When GaRe$_2$O$_6$ (space group P4$_2$/mnm, no. 136) is calculated with PBEsol, the calculated band gap is 0.00 eV. When CsTiI3 (space group P63/mmc) is calculated with r2SCAN, the volume is 40.9 Å³/atom. We ran r2SCAN on As2O3 (space group Pnma) (no spin) and found that its volume is 15.7 Å³/atom. Experiment gives As2O3 (P21/c) a volume of 16.56 Å³/atom (diffraction). We ran r2SCAN on LaTcO$_2$N (space group Pmc2$_1$, no. 26) and found that its energy of formation is -2.10 eV/atom. We ran r2SCAN on Cr$_2$NiAs$_3$ (space group R$\bar{3}$c, no. 167) and found that its energy of formation is -0.32 eV/atom. We ran r2SCAN on YZnSn (space group P3m1, no. 156) and found that its shear modulus is 43 GPa and its Young's modulus is 107 GPa. We ran r2SCAN on Ti4SnB4S (space group R3m) and found that its shear modulus is 138 GPa and its Young's modulus is 329 GPa. When Sr7PdZn (space group C2/m) is calculated with r2SCAN, the density is 3.26 g/cm³ and the cohesive energy is 2.18 eV/atom. We ran r2SCAN on Sr$_2$Fe$_3$O$_4$Cl$_2$ (space group I4/mmm, no. 139) and found that its net moment is 0.00 μB/atom. When cubic perovskite rubidium calcium hydride is calculated with r2SCAN, the net moment is 0.00 μB/atom. We ran r²SCAN+U on NaLiFe2O4 (space group P4122) and found that its volume is 9.8 Å³/atom. When K2FeSiO4 (space group I-4) is calculated with r²SCAN+U, the volume is 15.1 Å³/atom. When AgUF$_6$ (space group P4$_2$/m, no. 84) is calculated with r2SCAN, the net moment is 0.00 μB/atom. When FeAlNbO$_6$ (space group P1, no. 1) is calculated with r²SCAN+U, the density is 4.56 g/cm³ and the energy above competing phases is 220 meV/atom. When half-Heusler GdNiBi is calculated with r2SCAN, the bulk modulus is 85 GPa. We ran r2SCAN on NiCrSbO$_6$ (space group C2/m, no. 12) and found that its energy of formation is -1.59 eV/atom. When FeCr4S8 (space group F-43m) is calculated with r2SCAN, the volume is 18.4 Å³/atom. When Cu$_2$ZrTe$_3$ (space group C2/m, no. 12) is calculated with r2SCAN, the energy of formation is -0.61 eV/atom. When Mg$_3$Al$_3$N$_5$ (space group R3m, no. 160) is calculated with HSE06, the calculated least direct gap is 3.39 eV, the density is 3.03 g/cm³ and the energy above competing phases is 70 meV/atom. As measured, Mg3Al3N5 (hexagonal) has a density of 3.05 g/cm³. We ran PBE on ZrNiAl (space group P$\bar{6}$2m, no. 189) and found that its net moment is 0.00 μB/atom. When Li$_3$NiCu$_5$Ge$_3$ (space group P3m1, no. 156) is calculated with r2SCAN, the volume is 12.2 Å³/atom. When K$_2$V$_3$O$_8$ fresnoite is calculated with r²SCAN+U, the energy of formation is -2.46 eV/atom. When La$_2$AgO$_4$ (space group Cmce, no. 64) is calculated with r2SCAN, the energy of formation is -2.74 eV/atom. When Mn$_2$Ni$_2$GeAs (space group P$\bar{6}$m2, no. 187) is calculated with r2SCAN, the largest atomic moment is 3.79 μB, the magnetisation is 0.00 T, the size of the spin polarisation at Fermi level is 0.0 % and the lead of parallel spins over the best other order is -37 meV per magnetic atom.